1. NiZnC4N4 (P42/mcm), at 9 GPa: PET-OMat-S (machine-learned potential) volume 13.8 Å³ per atom
2. bcc Sn (Im3̄m): HSE06 volume 26.7 Å³ per atom; vs lab value: Sn (I41/amd): volume 27.06 Å³/atom (298 K, diffraction)
3. orthorhombic Sr₂SnO₄ (Fddd): rigid-ion Morse (force field) volume 18.4 Å³ per atom
4. Ba2Mo3O8 (C2/m): r2SCAN volume 15.7 Å³ per atom
5. monoclinic Ta₂Nb₉ (C2/m): PBEsol volume 17.5 Å³ per atom
6. Ag3InAl2Se6 (I-4): r2SCAN volume 25.7 Å³ per atom
7. rhombohedral PbHg₃Te₄ (R3m): r2SCAN volume 38.4 Å³ per atom
8. tetragonal La₂Ni₄CuSi₃ (P4̄m2): SevenNet-0 (machine-learned potential) volume 16.2 Å³ per atom